How well do first-principles methods describe SrY2O4 (Pnma)?

Lattice thermal conductivity at 300 K: calculated: Boltzmann equation in the hybrid HSE06 4 W/(m K); r2SCAN 4.4 W/(m K); Boltzmann equation in the hybrid HSE06, by the Boltzmann equation in HSE06 4.02 W/(m K); Slack's formula on r²SCAN's elastic constants 6.1 W/(m K); Boltzmann equation in r²SCAN 4.41 W/(m K); Boltzmann equation in PBEsol 3.9 W/(m K) | measured: 7.6 W/(m K) (thermal conductivity, polycrystal, 300 K, 98.8% dense, laser flash)
Shear modulus: calculated: r²SCAN+rVV10 70 GPa; r2SCAN 68 GPa | measured: 64 GPa (polycrystal, 99% dense, ultrasonic pulse-echo)